AlFeLa$_{2}$O$_{6}$ [P4/mmm] was studied in PET-OMat-S (machine-learned potential), where its C$_{44}$ equals 115.0 GPa, its Poisson's ratio (Hill) equals 0.168, its aggregate compressional wave velocity V$_{P}$ equals 6.385 km/s, its speed of sound (shear waves, polycrystal) equals 4.032 km/s and its Debye temperature Θ$_{D}$ from the average sound velocity equals 588.2 K.
Within MACE-MPA-0 (machine-learned potential), Sr2RuSnO6 [P4/mmm] is found to have a C$_{44}$ of 69.06 GPa.
B$_{4}$NPAs$_{2}$ [P$\bar{4}$2m] was studied in PET-OMat-S (machine-learned potential), where its C$_{44}$ equals 158.0 GPa.
AlSc$_{2}$In$_{3}$N$_{6}$ [P31m] was studied in PET-OMat-S (machine-learned potential), where its C$_{44}$ equals 55.25 GPa, its Poisson's ratio (Hill) equals 0.316, its aggregate compressional wave velocity V$_{P}$ equals 6.402 km/s, its speed of sound (shear waves, polycrystal) equals 3.320 km/s and its Debye temperature Θ$_{D}$ from the average sound velocity equals 453.2 K.
Within MACE-MPA-0 (machine-learned potential), SnCdSrH$_{2}$ [P3m1] is found to have a C$_{44}$ of 28.41 GPa.
Sc2BAlN4 [P4/mmm] was studied in PET-OMAD-S (machine-learned potential), where its C$_{44}$ equals 157.2 GPa, its Poisson's ratio (Hill) equals 0.191, its aggregate compressional wave velocity V$_{P}$ equals 9.936 km/s, its speed of sound (shear waves, polycrystal) equals 6.141 km/s and its Debye temperature Θ$_{D}$ from the average sound velocity equals 950.2 K.
Within EAM (force field), L10 FeNi is found to have a C$_{44}$ of 102.0 GPa.
Within SevenNet-0 (machine-learned potential), Nb$_{4}$CN$_{3}$ [P$\bar{3}$m1] is found to have a C$_{44}$ of 98.28 GPa.
Within MACE-MPA-0 (machine-learned potential), AlInTi$_{4}$P$_{2}$ [P$\bar{6}$m2] is found to have a C$_{44}$ of 89.84 GPa.
Ni3Sb [Pm-3m] was studied in PBE, where its C$_{44}$ equals 66.31 GPa, its Poisson's ratio (Hill) equals 0.333, its aggregate compressional wave velocity V$_{P}$ equals 5.116 km/s, its speed of sound (shear waves, polycrystal) equals 2.558 km/s and its Debye temperature Θ$_{D}$ from the average sound velocity equals 363.1 K.
SnSi$_{2}$Ge$_{3}$ [P3m1] was studied in SevenNet-l3i5 (machine-learned potential), where its C$_{44}$ equals 25.94 GPa, its Poisson's ratio (Hill) equals 0.311, its theoretical Vickers hardness (H$_{v}$, empirical model) equals 4.314 GPa, its aggregate compressional wave velocity V$_{P}$ equals 4.816 km/s, its speed of sound (shear waves, polycrystal) equals 2.521 km/s and its Debye temperature Θ$_{D}$ from the average sound velocity equals 290.3 K.
Within PET-OMAD-S (machine-learned potential), AlInS$_{3}$ [R$\bar{3}$] is found to have a C$_{44}$ of 28.28 GPa, a Poisson's ratio (Hill) of 0.320, an aggregate compressional wave velocity V$_{P}$ of 5.772 km/s, a speed of sound (shear waves, polycrystal) of 2.972 km/s and a Debye temperature Θ$_{D}$ from the average sound velocity of 368.6 K.
Experimentally, CdTe (F-43m) has a Poisson's ratio of 0.4, a longitudinal speed of sound of 3.08 km/s and a Debye temperature of 158 K (from elastic constants, from measured elastic constants). Experimentally, CdTe (zincblende, F-43m) has a transverse speed of sound of 1.7 km/s (300 K). wurtzite CdTe [P63mc] (started as Cmc21) was studied in PET-OMat-S (machine-learned potential), where its C$_{44}$ equals 10.91 GPa, its ΔE relative to the WZ phase equals 0.00 meV per atom, its Poisson's ratio (Hill) equals 0.326, its aggregate compressional wave velocity V$_{P}$ equals 2.995 km/s, its speed of sound (shear waves, polycrystal) equals 1.522 km/s and its Debye temperature Θ$_{D}$ from the average sound velocity equals 153.2 K.
Within PET-MAD-S 1.6 (machine-learned potential), NbSi$_{4}$C$_{5}$ [P3m1] (remark: doubtful: the cell is unstable against strain in DFT) is found to have a C$_{44}$ of 85.66 GPa.
Within Stillinger-Weber (force field), ordered CdSe$_{0.5}$Te$_{0.5}$ [P$\bar{4}$m2] is found to have a C$_{44}$ of 28.75 GPa.
Within PBE, fluorite-type PtAl2 [Fm-3m] is found to have a C$_{44}$ of 41.49 GPa.